{"compound": "Ru8Ga", "space_group": "I4/mmm", "method": "DFT-PBEsol", "remark": "without LO-TO splitting", "top zone-centre optical mode [cm^-1]": 256}
{"compound": "tetragonal barium tungstate", "system": "+3% biaxial strain parallel to (001), zero out-of-plane strain", "method": "DFT-PBEsol", "remark": "without LO-TO splitting", "top zone-centre optical mode [cm^-1]": 907, "experiment": "unstrained BaWO4 (scheelite, I41/a): highest zone-centre phonon = 926 cm⁻¹ (single crystal, 300 K, Raman scattering)"}